First-principles data

[PBE] palladium in Fm-3m, -3% biaxial strain in the (001) plane, other dimensions held: density of states within about 0.2 eV of the Fermi energy = 2.073 states/eV per atom, Fermi velocity averaged over the Fermi surface = 2.979 10⁵ m/s, free-carrier plasma energy averaged over all directions = 7.545 eV, in-plane Drude plasma frequency = 7.561 eV, bare c-axis plasma frequency ω_p,c = 7.515 eV, bulk resistivity × MFP, directional mean = 3.997 10⁻¹⁶ Ω m² [measured: unstrained Pd (Fm-3m): plasma energy = 6.5 eV (crystalline, Drude range up to 0.16 eV, damping 0.16 eV, optical), plasma energy = 5.46 eV (Drude fit by eye to infrared optical constants), plasma energy = 5.5 eV]
[PBEsol] MgZnTe2 in P-4m2 (remark: without LO-TO splitting): highest optical phonon frequency at Γ = 274 1/cm